Calculated properties

MgSiN2 (P3m1), (0001) biaxial strain, ε_∥ = +1.5%, ε_⊥ = 0 / HSE / calculated band gap 2.53 eV; vs measured: unstrained MgSiN2 (wurtzite-type superstructure, orthorhombic, Pna21): band gap = 5.6 eV (powder, X-ray absorption and emission spectroscopy)
SnS (Pnma), biaxial ε_∥ = -2.4%, (010) plane / GW (G₀W₀@PBE) / calculated band gap 0.86 eV; vs measured: unstrained SnS (Pnma): band gap = 1.01 eV (powder, diffuse reflectance spectroscopy)